Within PET-OMat-S+D3(BJ) (machine-learned potential), C8H8Br4 (P21/c) (at 1 GPa) is found to have an atomic volume of 12.2 A^3/atom. Experimentally, C8H8Br4 (P21/c) at ambient pressure has a volume of 13.40 Å³/atom (173 K, diffraction).

Within SCAN, Pb4S3Te (Amm2, orthorhombic) (remark: doubtful: it includes the strain energy of another functional's geometry) is found to have an E_f of -0.51 eV atom⁻¹.

Co3Ni5 (I-4m2) was studied in LDA, where its magnetic moment per atom equals 1.01 μB per atom.

Within HSE06, HfZr7N8O4 (Imm2) is found to have an E_f of -2.27 eV atom⁻¹.

Pd5AuC2 (C2, monoclinic) was studied in r2SCAN+rVV10, where its average DOS within approximately ±0.2 eV of the Fermi level equals 0.309 states/eV per atom.

Within r²SCAN, Nb3SnC (Cmcm, orthorhombic) (+2% biaxial strain in the (100) plane) is found to have a ⟨σ_∥⟩ (tension positive) of 3.454 GPa.

CsInMo2O8 (P-3m1) (+2.4% uniaxial strain along [11-20], other dimensions held) was studied in r²SCAN (remark: doubtful), where its electron band mass equals 2.74 m_0.

Within r²SCAN, Tl4CdHgSi2Te8 (P-42m, tetragonal) is found to have a photon energy at which the absorption coefficient reaches 10 μm⁻¹ of 1.716 eV, a R at 589 nm of 35.94 %, a n(589 nm) of 3.869, a n(193 nm) of 1.332 and a 193 nm extinction coefficient of 2.203.